Calculated properties

Formula  Symmetry  Case  experiment  Theory  Remark  Result
monoclinic Ge3N8Si3  Pm, monoclinic  +1% biaxial strain in the (100) plane  -  DFT (PBE)  -  mean in-plane stress σ_∥ (positive = tensile) 3.523 GPa
orthorhombic CoFe7  Cmmm, orthorhombic  -  -  DFT (PBE)  -  magnetic moment 2.21 μB per atom
rhombohedral Hf2NiRuSi2  R-3m, rhombohedral  -  -  DFT-LDA  -  volume per atom 16.6 Å³/atom
orthorhombic GeSnTe2  Pmn2_1, orthorhombic  -  -  rVV10  -  maximum distance from Te to its first-shell neighbors 3.044 angstrom
rhombohedral Co2Ni4Pd  R-3m, rhombohedral  +2.4% biaxial strain in the (0001) plane  -  DFT (PBE)  -  (0001) out-of-plane strain -1.480 %
Na2Cu4S3  C2/m  +2.4% biaxial strain in the (010) plane  Na2Cu4S3 (C2/m): a = 15.63, b = 3.86, c = 10.33 Å (diffraction, on the paper's own axes); unstrained Na2Cu4S3 (Ag4K2S3 type, C2/m): density 4.45 g/cm³ (single crystal, directly measured density)  r2SCAN meta-GGA  -  cell parameter a 16.36 angstrom; b 3.746 angstrom; lattice parameter c 10.44 angstrom; theoretical density 4.324 g/cm³; nearest-neighbor distance averaged over all atoms 2.426 angstrom; smallest first-neighbour distance of copper 2.259 angstrom
rhombohedral CsGa7  R-3m, rhombohedral  -  -  WC  -  N(E) within ~0.4 eV of E_F 0.197 states/eV per atom
orthorhombic Ga4S3Te3  Immm, orthorhombic  at 1 GPa  -  r2SCAN meta-GGA  -  N(E) within ~0.2 eV of E_F 0.392 states/eV per atom
orthorhombic S2Zr  Pca2_1, orthorhombic  -0.75% uniaxial strain along [100]  -  r2SCAN meta-GGA  -  electron effective mass m* 1.01 m₀
SSeTi  -  sheet  -  HSE06 hybrid DFT  -  ionisation energy 6.95 eV
trigonal AlInN2  P3m1, trigonal  +0.8% biaxial strain in the (0001) plane  -  CHGNet 0.3.0+D3(BJ) (machine-learned potential)  -  energy difference ΔE with respect to the unstrained lattice 1.269 meV/atom; mean in-plane stress σ_∥ (positive = tensile) 1.933 GPa
NaLiCo2O4  Pmm2  -1.6% uniaxial strain along [001]  -  PET-OMAD-S (machine-learned potential)  -  volume per atom 9.4 Å³/atom
MoTe4W  -  sheet  -  WC  -  calculated E_g^dir 1.210 eV
tetragonal O4SiW  I-4m2, tetragonal  -  -  DFT (PBEsol)  -  second-order elastic constant C33 366.3 GPa; second-order elastic constant C44 78.69 GPa; VRH Poisson's ratio 0.336; longitudinal acoustic velocity (polycrystalline average) 6.883 km s⁻¹; aggregate shear-wave velocity V_S 3.425 km s⁻¹; Debye temperature (elastic) 518.6 K
Ti2SiGe  Pmmm  -  -  r2SCAN meta-GGA  doubtful  D(E_F) 0.498 states/eV per atom
monoclinic GeN4Si2  Pm, monoclinic  -  -  DFT-LDA  -  directionally averaged hole effective mass (harmonic mean) 1.094 m₀
CoIr2Si6  I4/mmm  -  -  DFT (PBEsol)  -  heat of formation -0.56 eV per atom
monoclinic Al3B5N8  Cm, monoclinic  -2% uniaxial strain along [100]  -  PET-OMat-S (machine-learned potential)  -  volume per atom 7.6 Å³/atom
HfTiO2  R-3m  at 10 GPa  -  DFT (PBEsol)  -  relative volume change -3.912 %
orthorhombic Co2MnNi4Ru  Pmm2, orthorhombic  -  -  PET-OMat-S (machine-learned potential)  -  polycrystalline shear modulus in the Voigt-Reuss-Hill approximation 83.38 GPa; aggregate Young's modulus Y (VRH) 215.5 GPa; VRH Poisson's ratio 0.292; longitudinal acoustic velocity (polycrystalline average) 5.559 km s⁻¹; aggregate shear-wave velocity V_S 3.013 km s⁻¹; Debye temperature (elastic) 443.5 K
tetragonal Fe2NiPd  P4/mmm, tetragonal  -  -  MACE-MPA-0 (machine-learned potential)  without LO-TO splitting  highest-frequency Γ mode without LO–TO splitting 227 cm^-1
Li3SbTe4  Pm-3m  -  -  DFT (PBEsol)  -  heat of formation -0.29 eV per atom
trigonal MgO2Zn  P3m1, trigonal  P3m1 order with 25% unlike pairs  -  PET-OMAD-S (machine-learned potential)  -  volume per atom 11.9 Å³/atom
hexagonal CW  P-6m2, hexagonal  +3% biaxial strain in the (0001) plane  -  DFT (PBE)  -  (0001) out-of-plane strain -1.020 %
LiFePO4  I-4  spins alternating (110) planes  LiFePO4 (orthorhombic olivine, Pnma): saturation moment per atom 0.6286 μB (single crystal, in a saturating field, 5 K, pulsed-field magnetization)  DFT (PBE)  -  magnetic moment 0.00 μB per atom
calcite-type BGaO3  -  +3% biaxial strain in the (10-10) plane  -  mBJ  -  electron effective mass m* 0.54 m₀
InScN2  P4/mmm  -  -  DFT (PBEsol)  -  second-order elastic constant C33 310.9 GPa; second-order elastic constant C44 129.2 GPa; VRH Poisson's ratio 0.242; longitudinal acoustic velocity (polycrystalline average) 7.378 km s⁻¹; aggregate shear-wave velocity V_S 4.302 km s⁻¹; Debye temperature (elastic) 621.5 K
tetragonal Ge5Si4Sn  I-4, tetragonal  -1.6% uniaxial strain along [001]  -  r2SCAN meta-GGA  -  calculated E_g^dir 1.567 eV
trigonal Hf3S3SeTe2  P31m, trigonal  +1% uniaxial strain along [11-20]  -  rev-vdW-DF2  doubtful  N(E) within ~0.2 eV of E_F 0.075 states/eV per atom
TaPbS2  P63/mmc  -  -  PBE+SOC  doubtful: it includes the strain energy of another functional's geometry  heat of formation -0.82 eV per atom
PbSn9  C2  -  -  r2SCAN meta-GGA  -  volume per atom 28.1 Å³/atom
Ge3Se2S4  P-1  -  -  WC  doubtful  directionally averaged hole effective mass (harmonic mean) 0.753 m₀